{"compound": "Rh4Cr", "space_group": "No. 87", "system": "(001) in-plane biaxial strain of -3%", "method": "r²SCAN", "cell length a [Å]": 5.815, "lattice constant c [Å]": 3.921, "calculated density [g/cm³]": 11.62, "mean distance to the closest neighbouring atom [Å]": 2.576, "shortest Cr–neighbor distance in the first coordination shell [Å]": 2.576, "longest Cr–neighbour distance in the first coordination sphere [Å]": 2.698}
{"compound": "Ni7PdGe4", "space_group": "No. 164", "method": "GGA-PBEsol", "cell length a [Å]": 3.993, "lattice constant c [Å]": 10.27, "calculated density [g/cm³]": 9.455, "mean distance to the closest neighbouring atom [Å]": 2.380}
{"compound": "SnZrSe2Te2", "space_group": "No. 164", "system": "(0001) in-plane biaxial strain of +1.5%", "method": "r²SCAN+D3(BJ)", "cell length a [Å]": 3.993, "lattice constant c [Å]": 12.95, "calculated density [g/cm³]": 5.786, "mean distance to the closest neighbouring atom [Å]": 2.827, "shortest Sn–neighbor distance in the first coordination shell [Å]": 2.918, "longest Sn–neighbour distance in the first coordination sphere [Å]": 2.918}
{"compound": "WAs2", "space_group": "Cmc21", "system": "-0.5% uniaxial strain along [001]", "method": "r²SCAN", "cell length a [Å]": 3.306, "unit cell dimension b [Å]": 11.74, "lattice constant c [Å]": 5.280, "calculated density [g/cm³]": 10.81, "mean distance to the closest neighbouring atom [Å]": 2.462, "shortest As–neighbor distance in the first coordination shell [Å]": 2.397}
{"compound": "Al2Cu2NiPtTi2", "space_group": "No. 115", "method": "r²SCAN", "cell length a [Å]": 4.225, "lattice constant c [Å]": 6.094, "calculated density [g/cm³]": 8.100, "mean distance to the closest neighbouring atom [Å]": 2.583}
{"compound": "Ho3MnCrSe7", "space_group": "P63", "method": "GGA-PBE", "cell length a [Å]": 9.938, "lattice constant c [Å]": 6.655}
{"compound": "YGdAs2", "space_group": "No. 166", "method": "GGA-PBEsol", "cell length a [Å]": 4.086, "lattice constant c [Å]": 20.02, "calculated density [g/cm³]": 6.817, "mean distance to the closest neighbouring atom [Å]": 2.886}
{"compound": "Ga2S3", "space_group": "R-3m", "system": "at 3 GPa", "method": "r²SCAN+D3(BJ)", "cell length a [Å]": 3.491, "lattice constant c [Å]": 25.14, "calculated density [g/cm³]": 4.424, "mean distance to the closest neighbouring atom [Å]": 2.374, "shortest Ga–neighbor distance in the first coordination shell [Å]": 2.313, "longest Ga–neighbour distance in the first coordination sphere [Å]": 2.313, "experiment": "Ga2S3 (Cc) at ambient pressure: density = 3.65 g/cm³ (298 K)"}
{"compound": "α-molybdenum monoboride", "system": "uniaxial strain ε = -3% along [001]", "method": "r²SCAN", "cell length a [Å]": 3.140, "lattice constant c [Å]": 16.46, "calculated density [g/cm³]": 8.738, "mean distance to the closest neighbouring atom [Å]": 2.088, "shortest Mo–neighbor distance in the first coordination shell [Å]": 2.308, "longest Mo–neighbour distance in the first coordination sphere [Å]": 2.423, "experiment": "unstrained MoB (tetragonal, I41/amd): a = 3.11, c = 16.95 Å; unstrained MoB (α, I41/amd): density = 8.65 g/cm³"}
{"compound": "Ga6P2AsSb3", "space_group": "P3m1", "method": "r²SCAN", "cell length a [Å]": 4.128, "lattice constant c [Å]": 20.24, "calculated density [g/cm³]": 5.119, "mean distance to the closest neighbouring atom [Å]": 2.471, "shortest Ga–neighbor distance in the first coordination shell [Å]": 2.353, "longest Ga–neighbour distance in the first coordination sphere [Å]": 2.659}
{"compound": "ordered Hg0.25Zn0.75S0.75Te0.25", "space_group": "No. 160", "system": "(0001) in-plane biaxial strain of -0.8%", "method": "r²SCAN", "cell length a [Å]": 3.949, "lattice constant c [Å]": 40.50, "calculated density [g/cm³]": 5.651, "mean distance to the closest neighbouring atom [Å]": 2.407, "shortest Zn–neighbor distance in the first coordination shell [Å]": 2.336, "longest Zn–neighbour distance in the first coordination sphere [Å]": 2.639}
{"compound": "V5Nb", "space_group": "No. 65", "system": "(001) in-plane biaxial strain of -0.5%", "method": "r²SCAN", "cell length a [Å]": 4.273, "unit cell dimension b [Å]": 12.92, "lattice constant c [Å]": 3.050, "calculated density [g/cm³]": 6.854, "mean distance to the closest neighbouring atom [Å]": 2.546, "shortest Nb–neighbor distance in the first coordination shell [Å]": 2.625}
{"compound": "In6AgCuNi4", "space_group": "No. 10", "system": "uniaxial strain ε = +2.4% along [100]", "method": "r²SCAN", "cell length a [Å]": 5.384, "unit cell dimension b [Å]": 8.830, "lattice constant c [Å]": 5.322, "calculated density [g/cm³]": 8.277, "mean distance to the closest neighbouring atom [Å]": 2.648, "shortest In–neighbor distance in the first coordination shell [Å]": 2.632}
{"compound": "Cu4PdU", "space_group": "No. 216", "method": "GGA-PBEsol", "cell length a [Å]": 6.932, "calculated density [g/cm³]": 11.94, "mean distance to the closest neighbouring atom [Å]": 2.581}
{"compound": "Mo3Se4", "space_group": "No. 148", "method": "r²SCAN", "cell length a [Å]": 9.726, "lattice constant c [Å]": 11.36, "calculated density [g/cm³]": 6.466, "mean distance to the closest neighbouring atom [Å]": 2.547, "experiment": "a = 9.567, c = 11.176 Å (rhombohedral Chevrel phase), density = 6.8 g/cm³ (X-ray density from lattice parameters)"}
{"compound": "Ti3V3C4", "space_group": "P3m1", "method": "r²SCAN", "cell length a [Å]": 3.008, "lattice constant c [Å]": 14.51, "calculated density [g/cm³]": 5.031, "mean distance to the closest neighbouring atom [Å]": 2.048}
{"compound": "ZnNiPt2", "space_group": "No. 139", "system": "FM", "method": "r²SCAN", "cell length a [Å]": 3.927, "lattice constant c [Å]": 7.089, "calculated density [g/cm³]": 15.62, "mean distance to the closest neighbouring atom [Å]": 2.645}
{"compound": "Ce2S2Te", "space_group": "No. 139", "method": "GGA-PBEsol", "cell length a [Å]": 4.421, "lattice constant c [Å]": 13.54, "calculated density [g/cm³]": 5.921, "mean distance to the closest neighbouring atom [Å]": 2.890}
{"compound": "CdI2-type nickel(IV) oxide", "method": "r²SCAN+rVV10", "cell length a [Å]": 2.772, "calculated density [g/cm³]": 5.221, "mean distance to the closest neighbouring atom [Å]": 1.856, "closest interatomic contact involving nickel [Å]": 1.856}
{"compound": "HfCrCN", "space_group": "No. 119", "method": "r²SCAN", "cell length a [Å]": 4.430, "lattice constant c [Å]": 8.779, "calculated density [g/cm³]": 9.890, "mean distance to the closest neighbouring atom [Å]": 2.167}
{"compound": "MoTiS2Te2", "space_group": "No. 187", "system": "(0001) in-plane biaxial strain of +2.25%", "method": "rev-vdW-DF2", "cell length a [Å]": 3.513, "lattice constant c [Å]": 12.52, "calculated density [g/cm³]": 5.747, "mean distance to the closest neighbouring atom [Å]": 2.611, "shortest Ti–neighbor distance in the first coordination shell [Å]": 2.495, "longest Ti–neighbour distance in the first coordination sphere [Å]": 2.495}
{"compound": "V3CuO8", "space_group": "No. 12", "method": "r²SCAN", "remark": "doubtful", "cell length a [Å]": 8.232, "unit cell dimension b [Å]": 5.544, "lattice constant c [Å]": 6.360, "calculated density [g/cm³]": 3.949, "mean distance to the closest neighbouring atom [Å]": 1.733, "interaxial angle β in the conventional cell [°]": 93.72}
{"compound": "CuAu3Re", "space_group": "No. 15", "system": "(100) in-plane biaxial strain of -2%", "method": "GGA-PBEsol", "cell length a [Å]": 4.811, "unit cell dimension b [Å]": 13.77, "lattice constant c [Å]": 4.672, "calculated density [g/cm³]": 18.31, "mean distance to the closest neighbouring atom [Å]": 2.688, "shortest Cu–neighbor distance in the first coordination shell [Å]": 2.667}
{"compound": "V8Zn", "space_group": "I4/mmm", "method": "GGA-PBEsol", "cell length a [Å]": 8.783, "lattice constant c [Å]": 3.044, "calculated density [g/cm³]": 6.687, "mean distance to the closest neighbouring atom [Å]": 2.539}
{"compound": "Mg2PbCdO4", "space_group": "No. 25", "method": "r²SCAN+rVV10", "cell length a [Å]": 5.732, "unit cell dimension b [Å]": 5.803, "lattice constant c [Å]": 3.843, "calculated density [g/cm³]": 5.615, "mean distance to the closest neighbouring atom [Å]": 2.062}
{"compound": "Sr2Cu3O5", "space_group": "Cmmm", "system": "+0.8% uniaxial strain along [100]", "method": "r²SCAN", "cell length a [Å]": 3.947, "unit cell dimension b [Å]": 19.25, "lattice constant c [Å]": 3.471, "calculated density [g/cm³]": 5.616, "mean distance to the closest neighbouring atom [Å]": 2.044, "shortest Cu–neighbor distance in the first coordination shell [Å]": 1.881, "experiment": "Sr2Cu3O5 (Cmmm): a = 3.929 Å (290 K, powder X-ray diffraction, on the paper's own axes)"}
{"compound": "LiLa2RuO6", "space_group": "C2/m", "method": "GGA-PBEsol", "cell length a [Å]": 9.559, "unit cell dimension b [Å]": 5.446, "lattice constant c [Å]": 5.583, "calculated density [g/cm³]": 6.763, "mean distance to the closest neighbouring atom [Å]": 2.033, "interaxial angle β in the conventional cell [°]": 125.5}
{"compound": "Mg2Sr3As4", "space_group": "No. 12", "method": "r²SCAN", "cell length a [Å]": 16.38, "unit cell dimension b [Å]": 4.442, "lattice constant c [Å]": 7.099, "calculated density [g/cm³]": 4.238, "mean distance to the closest neighbouring atom [Å]": 2.787, "interaxial angle β in the conventional cell [°]": 112.0}
{"compound": "Al6MnLa", "space_group": "No. 123", "system": "spin-restricted", "method": "r²SCAN", "cell length a [Å]": 4.244, "lattice constant c [Å]": 8.425, "calculated density [g/cm³]": 3.894, "mean distance to the closest neighbouring atom [Å]": 2.590}
{"compound": "PbSn3Te4", "space_group": "No. 221", "system": "under 6 GPa", "method": "r²SCAN", "cell length a [Å]": 6.182, "calculated density [g/cm³]": 7.547, "mean distance to the closest neighbouring atom [Å]": 3.091, "shortest Sn–neighbor distance in the first coordination shell [Å]": 3.091, "longest Sn–neighbour distance in the first coordination sphere [Å]": 3.091, "relative volume change [%]": -10.49}
{"compound": "PuGe", "space_group": "Pnma", "system": "+1% biaxial strain in the (100) plane", "method": "GGA-PBEsol", "cell length a [Å]": 8.367, "unit cell dimension b [Å]": 4.022, "lattice constant c [Å]": 5.301, "calculated density [g/cm³]": 11.79, "mean distance to the closest neighbouring atom [Å]": 2.792, "shortest Pu–neighbor distance in the first coordination shell [Å]": 2.950}
{"compound": "Cu3Ag7", "space_group": "No. 12", "method": "r²SCAN", "cell length a [Å]": 9.587, "unit cell dimension b [Å]": 2.883, "lattice constant c [Å]": 11.36, "calculated density [g/cm³]": 10.10, "mean distance to the closest neighbouring atom [Å]": 2.681, "interaxial angle β in the conventional cell [°]": 97.56}